Computed values

| Crystal | Space group | System | Method | Calculated band-gap energy [eV] | lab value |
|---|---|---|---|---|---|
| HfVO4 | C2/m | - | PBEsol | 0.2 | - |
| MnMoAs | - | (110)-oriented slab, about 8 Å thick (on the ordered crystal's own axes), with Fe for the outermost Mn | PBEsol+DMFT | 0.0 | - |
| LaPdSn | P-62m | (10-10) surface, 19.7 Å film | rev-vdW-DF2 | 0.0 | - |
| Na2PdH4 | I4/mmm | - | HISS | 4.0 | - |
| Sr2HgAsSb | Cmc21 | (010) surface, 16.7 Å film | r2SCAN | 0.5 | - |
| CdO (0001) surface | P63/mmc | 4.7 Å film | HSE12 | 2.2 | bulk CdO (Fm-3m): optical gap = 2.5 eV |
| ordered Sr0.25Ca0.75ZrO3 | Pm | - | HSE06 | 5.6 | - |
| La6CSb2 | - | (111) film, about 12 Å thick (on the ordered crystal's own axes), with Gd for the outermost La | HSE12s | 0.0 | - |
| ordered Al2Te1.5S0.5Se | Cm | - | DD-RSH-CAM | 2.5 | - |
| SnPt2MgSr | I-4m2 | - | HSE06 | 0.0 | - |
| In4GaAsSb4 | R3m | (11-20) surface, 4.5 Å film | HSEsol | 1.7 | - |
| CoIr2Ru | - | (100)-oriented slab, about 8 Å thick ({110} on the underlying tetragonal axes), with Pt for the outermost Ru | HISS | 0.0 | - |
| Ag2W5 (1 1 0) surface | C2/m | 8.7 Å film | HSE06 | 0.0 | - |
| InRh8 (1 1 0) surface | I4/mmm | 11.5 Å film | MVS | 0.0 | - |
| SnCs2Br4I2 (1 0 0) surface | I4/mmm | 11.9 Å film | r2SCAN+rVV10 | 1.3 | SnCs2Br4I2 (alloy, Fm-3m): band gap = 1.63 eV (film, from diffuse reflectance spectra) |
| Zn3WZr4 (1 1 0) surface | P4/mmm | 9.5 Å film | HSE06 | 0.0 | - |
| Al6Ta | - | (101)-oriented slab, about 8 Å thick ({771} on the underlying cubic axes) | HSEsol | 0.0 | - |
| Hf3Co2NiSi3 | P3m1 | - | HSE06 | 0.0 | - |
| MoRu4Co | P-6m2 | - | PBEsol | 0.0 | - |
| In2Au5Sb2 | P-3m1 | - | HSE06 | 0.0 | - |
| Mg2NF | I41/amd | (001) surface, 5.0 Å film | HSE06 | 2.5 | - |
| SnPb3Se2Te2 | Imm2 | - | HSE06 | 0.3 | - |
| CaInN | P4/nmm | - | r2SCAN | 0.0 | - |
| Ni3Sc2Y | - | (110)-oriented slab, about 9 Å thick, with Ti for the outermost Sc | HSE06 | 0.0 | - |